## AgAuSn2 in P-3m1
DFT (PBE) results
cell volume per atom: 24 Å³/atom

## CsCl-type CsI in Pm-3m
DFT (PBE) results
cell volume per atom: 51 Å³/atom
lab value: volume = 47.62 Å³/atom (diffraction)

## antifluorite K2Te, ε_[001] = -1%, uniaxial
DFT (PBEsol) results
cell volume per atom: 44 Å³/atom
lab value: unstrained K2Te (Fm-3m): volume = 45.15 Å³/atom (diffraction)

## YB6 in Pm-3m, at 2.5 GPa
r2SCAN meta-GGA results
cell volume per atom: 10 Å³/atom

## SnS2 in I-42d
MS2 results
cell volume per atom: 29 Å³/atom

## zincblende GaAs, P = 2 GPa
DFT (PBE) results
cell volume per atom: 23 Å³/atom
lab value: GaAs (F-43m) at ambient pressure: volume = 22.59 Å³/atom (diffraction)

## ordered Rb0.25K0.75F in Pm-3m
DFT (PBEsol) results
cell volume per atom: 20 Å³/atom

## Ti2MoAl5 in P4/mmm
RPBE results
cell volume per atom: 16 Å³/atom